Simulation summary

According to DFT-HSE06, Ag3Pd3RhO8 (P-1) has a calculated direct gap E<sub>g</sub>^dir of 1.19 eV.
According to DFT-HSE06, NaSnP (P3m1) has a calculated direct gap E<sub>g</sub>^dir of 1.93 eV, a bandgap calculated with spin–orbit coupling (SOC) of 1.12 eV and a calculated lowest direct bandgap including spin-orbit interaction of 1.91 eV. Measurements on NaSnP (P63mc) find a band gap of 0.95 eV (powder, diffuse reflectance).
At the DFT-r2SCAN level, V<sub>5</sub>Mo<sub>4</sub>Mn (P4/mmm) shows a wavelength of the reflectance dip of 420 nm and a reflectance at the local minimum of the reflection spectrum of 54 %.
According to DFT-r2SCAN, AgCuIn<sub>2</sub>Sn<sub>2</sub>S<sub>8</sub> (Imm2) has a single-crystal elastic constant C11 of 125 GPa, a single-crystal elastic constant C12 of 39.1 GPa, a single-crystal elastic constant C13 of 62.9 GPa, a single-crystal elastic constant C22 of 113 GPa, a single-crystal elastic constant C23 of 62.2 GPa and a single-crystal elastic constant C33 of 96.0 GPa.
According to DFT-r2SCAN, Sr3CrN3 (Cmcm) has an energy offset ΔE to the next same-spin valence band of 0.88 eV.
At the DFT-r2SCAN level, Tl<sub>2</sub>Al<sub>2</sub>Sb<sub>2</sub>O<sub>7</sub> (P-3m1) shows an avg. Bader charge (Tl) of 0.79 e, an avg. Bader charge (Al) of 2.57 e, an avg. Bader charge (Sb) of 1.86 e and an avg. Bader charge (O) of -1.49 e.
At the DFT-r2SCAN level, YMgZnGa (F-43m) shows a reflectance at 450 nm of 61 %, a reflectance at 550 nm of 59 %, a reflectance at 633 nm of 53 % and a reflectance at 650 nm of 51 %.
At the DFT-r2SCAN level, V<sub>2</sub>Pd<sub>9</sub>Zn (P4/mmm) shows a nearest-neighbour V–Pd distance of 2.67 Å, a smallest palladium–palladium separation d<sub>min</sub> of 2.73 Å and a nearest-neighbour Pd–Zn distance of 2.73 Å.
According to DFT-r2SCAN, Ni<sub>4</sub>AlSi<sub>3</sub> (R3) has an ε<sub>2</sub> at 0.5 eV excluding the intraband (Drude) term of 34, an ε<sub>2</sub> at 0.75 eV excluding the intraband (Drude) term of 34, an ε<sub>2</sub> at 1 eV excluding the intraband (Drude) term of 29, an ε<sub>2</sub> at 1.25 eV excluding the intraband (Drude) term of 31, an ε<sub>2</sub> at 1.5 eV excluding the intraband (Drude) term of 32 and an ε<sub>2</sub> at 2 eV excluding the intraband (Drude) term of 26.
According to DFT-r2SCAN, CaCu<sub>2</sub>Si<sub>2</sub> (I4/mmm) has a modulus of rigidity of 60.8 GPa, an E-modulus of 152 GPa, a negative ratio of transverse to axial strain of 0.25, a ρ of 4.62 g cm⁻³, a modulus of hydrostatic compression of 100 GPa and a Ranganathan–Ostoja-Starzewski anisotropy index of 0.23. Experiment gives it a bulk modulus of 93 GPa.
According to DFT-r2SCAN, YNiIn4 (Cmcm) has a small-sphere absorption in water over the 400–700 nm range of 12 μm²/μm³ and a small-sphere absorption in water over the 700–1350 nm range of 4.1 μm²/μm³.
At the DFT-r2SCAN level, Pd<sub>2</sub>Pt<sub>3</sub>Zn<sub>3</sub> (Immm) shows a volume of 14.4 Å^3/atom.
According to DFT-r2SCAN, Y3Pd12Ag (P4/mmm) has a modulus of rigidity of 48.7 GPa, an E-modulus of 131 GPa, a negative ratio of transverse to axial strain of 0.35, a ρ of 10.2 g cm⁻³, a modulus of hydrostatic compression of 141 GPa and a Ranganathan–Ostoja-Starzewski anisotropy index of 1.1.
According to DFT-r2SCAN, Cu<sub>2</sub>AgAu<sub>3</sub> (P4/mmm) has an ε<sub>2</sub> at 3 eV excluding the intraband (Drude) term of 7.1 and an ε<sub>2</sub> at 5 eV excluding the intraband (Drude) term of 4.6.
At the DFT-r2SCAN level, SrNiHfS<sub>3</sub> (P2<sub>1</sub>/m) shows a magnetic moment per atom of 0.01 μB/atom.
At the r2SCAN+rVV10 level, Bi<sub>2</sub>Se<sub>2</sub>S (Immm) shows a formation energy from the elements of -0.37 eV atom⁻¹.